r²SCAN+rVV10 gives trigonal In2B2P3As in No. 156 a volume of 17.9 Å³ per atom.
MACE-MPA-0 (machine-learned potential) gives trigonal VTi2Si2C5 in No. 156 a volume of 11.7 Å³ per atom.
PBEsol gives Y2Mo2O7 in Fd-3m a volume of 12.1 Å³ per atom. In experiments on it, the volume is 12.17 Å³/atom (diffraction).
PBEsol predicts that hexagonal MgSc2N in No. 194 (ε_biax = -3% in the (0001) plane) has a volume of 16.6 Å³ per atom.
HSE06 gives Pb4SSeTe2 in Imma (Imma order with 46% unlike pairs) a volume of 31.1 Å³ per atom.
r²SCAN gives tetragonal Cu4O3 in No. 141 (-0.75% uniaxial deformation along [100]) a volume of 11.8 Å³ per atom. Measurements on unstrained Cu4O3 (I41/amd) find a volume of 12.09 Å³/atom (diffraction).
r²SCAN predicts that monoclinic Rb2SrSn2S4 in No. 12 (ε_biax = +2% in the (001) plane) has a volume of 31.4 Å³ per atom.
PET-OMAD-S (machine-learned potential) gives Sc4AlC2Pb in P-6m2 a volume of 17.8 Å³ per atom.
PET-OMAD-S (machine-learned potential) gives trigonal Cd3Se2Te in No. 157 a volume of 30.1 Å³ per atom.
vdW-DF3-opt2 predicts that Te3Se4 in C2/m (at 1.5 GPa) has a volume of 28.4 Å³ per atom.
HSEsol gives Mg6SnAl in P4/mmm a volume of 21.2 Å³ per atom.
MACE-MPA-0+D3(BJ) (machine-learned potential) predicts that hexagonal Na3Ba3As2Bi in No. 189 (at 1.5 GPa) has a volume of 29.6 Å³ per atom.
r²SCAN+rVV10 predicts that tetragonal GeSb2S4 in No. 119 has a volume of 22.7 Å³ per atom.
rev-vdW-DF2 gives MnTe2 in Cmce (-0.8% biaxial strain in the (001) plane) a volume of 25.5 Å³ per atom. Experiment gives unstrained MnTe2 (Pa-3) a volume of 27.89 Å³/atom (diffraction).
PET-OMAD-S (machine-learned potential) predicts that 2H-GaAs has a volume of 22.7 Å³ per atom. Measurements on GaAs (F-43m) find a volume of 22.59 Å³/atom (diffraction).
r²SCAN predicts that trigonal InAl2 in No. 164 (ε_biax = -2% in the (0001) plane) has a volume of 19.0 Å³ per atom.
PBEsol predicts that monoclinic YIrAgAl5 in No. 12 (-2% uniaxial deformation along [010]) has a volume of 17.8 Å³ per atom.
rev-vdW-DF2 predicts that rhombohedral BaPbCl in No. 166 has a volume of 34.9 Å³ per atom.
PET-OMat-S (machine-learned potential) gives BaCaMn4As4 in Pm (remark: not the ground state) a volume of 20.3 Å³ per atom.
PBEsol gives cubic TiF3 in No. 221 a volume of 14.9 Å³ per atom. Measurements on TiF3 (R-3c) find a volume of 14.53 Å³/atom (diffraction).
HSE06 predicts that rhombohedral NiGeO3 in No. 155 has a volume of 9.5 Å³ per atom.
rSCAN gives Na2CdBr4 in Cmmm (-0.75% uniaxial strain along [001]) a volume of 28.9 Å³ per atom.
PBEsol gives ScAg2AsS4 in P2/m a volume of 18.3 Å³ per atom.
GAM gives tetragonal NiSiP2 in No. 115 (ε_biax = -1% in the (001) plane) a volume of 16.6 Å³ per atom.